* La2Ir2Ni (Immm, no. 71): HSE Debye temperature (elastic) 185.0 K
* RbBaSb (P4/nmm, no. 129): PET-OMat-S+D3(BJ) (machine-learned potential) arithmetic mean of the Voigt and Reuss shear moduli 6.62 GPa, VRH Young's modulus 17.45 GPa, elastic tensor component C11 24.64 GPa, elastic tensor component C12 14.98 GPa, elastic tensor component C13 9.00 GPa, elastic tensor component C33 28.52 GPa
* BeMg3SeTe3 (Cm, no. 8): DFT-LDA direction-averaged hole mass mh (harmonic mean) 0.439 m0
* Co2AgAl (P3m1, no. 156), uniaxially strained by +2% along [1-100], zero transverse strain: GGA-PBEsol lowest zone-centre optic mode frequency (negative when imaginary) 70.72 1/cm
* delafossite AgAlO2 (R-3m), at 3 GPa: PET-OMAD-S (machine-learned potential) elastic tensor component C44 17.66 GPa, Poisson's ratio (Hill) 0.342
* A-Gd2O3: GGA-PBEsol length of lattice vector a 3.702 Å, lattice constant c 5.835 Å, mass per unit volume 8.691 g/cm3, average nearest-neighbor distance 2.297 Å, minimum first-shell distance around Gd 2.227 Å, distance from Gd to its farthest first-shell neighbor 2.580 Å; vs lab value: Gd2O3 (Ia-3): density 7630 kg/m³
* Ag3BiS4 (I-42m, no. 121): DFT-LDA (remark: doubtful: it includes the strain energy of another functional's geometry) formation energy per atom -0.07 eV per atom
* ordered MnRu2Al1.5In1.5 (I4/mmm, no. 139): r²SCAN (remark: doubtful: two programs disagree under PBEsol) atomic volume 15.3 Å³/atom
* KLaZr2O6 (P4/mmm, no. 123): PBEsol+U computed min. direct gap 3.148 eV
* ordered In0.4Ga0.2Al0.4P (I-4m2, no. 119): MACE-MPA-0 (machine-learned potential) formation energy per atom -0.41 eV per atom
* LaCuSb (P63/mmc, no. 194): PET-OMat-S (machine-learned potential) B0 72 GPa
* V3GaO8 (Cm, no. 8): r²SCAN+D3(BJ) magnetic moment 0.17 μB per atom
* rhombohedral Al4C3, uniaxial [11-20] strain of +2.4%: CAM-B3LYP computed energy gap 5.08 eV; vs lab value: unstrained Al4C3 (R-3m): band gap 2.3 eV (single crystal, optical absorption)
* Sr2HfZrO6 (I4/m): r²SCAN ⟨ε∞⟩ 4.165, long-wavelength index of refraction (isotropic average) 2.041, signed birefringence (nε − nω) 0.026
* LaGa2 (P6/mmm, no. 191): OFR2 atomic volume 23.2 Å³/atom; vs lab value: volume 23.71 Å³/atom (diffraction)
* Ti3Rh2NiGaAl2 (Amm2, no. 38): GGA-PBEsol lowest zone-centre optic mode frequency (negative when imaginary) 120.3 1/cm
* YCu4Zn2 (I4/mmm): GGA-PBEsol atomic volume 14.2 Å³/atom
* Au2In (I4/mcm, no. 140): WC mean density of states in a window of roughly ±0.2 eV centred on EF 0.277 states/eV per atom
* PbCdSn2Se4 (C2/m, no. 12), biaxial ε∥ = +1.5%, (010) plane: DSH+SOC computed min. direct gap 0.721 eV
* ordered Ga0.2Al0.8N (Immm, no. 71), under 3 GPa: GGA-PBEsol lowest zone-centre optic mode frequency (negative when imaginary) 171.9 1/cm, lattice thermal conductivity at 300 K, averaged over x, y and z 31.29 W/m-K, average lattice thermal conductivity of the isotopically pure crystal at 300 K 31.47 W/m-K
* MnPtAg (I4mm, no. 107): PBEsol+SOC mean density of states in a window of roughly ±0.2 eV centred on EF 0.516 states/eV per atom, maximum atom-resolved spin moment 3.663 μB, maximum magnitude of the site-projected orbital moment 0.040 μB
* BiZnAsO (R-3m): HSE (remark: doubtful: it includes the strain energy of another functional's geometry) formation energy per atom -0.50 eV per atom
* Sr2HfSe4 (Pbam, no. 55), in the Sr2HfS4 lattice: r²SCAN average nearest-neighbor distance 2.705 Å, mean first-shell distance ⟨R⟩ for the Se site 2.652 Å
* Ba2SeF2 (I4/mmm, no. 139): PET-MAD-S 1.6+D3(BJ) (machine-learned potential) elastic tensor component C44 17.61 GPa, Poisson's ratio (Hill) 0.285, longitudinal sound speed in the polycrystalline material 3.830 km s⁻¹, vt (polycrystal) 2.101 km s⁻¹, Debye temperature (elastic) 241.3 K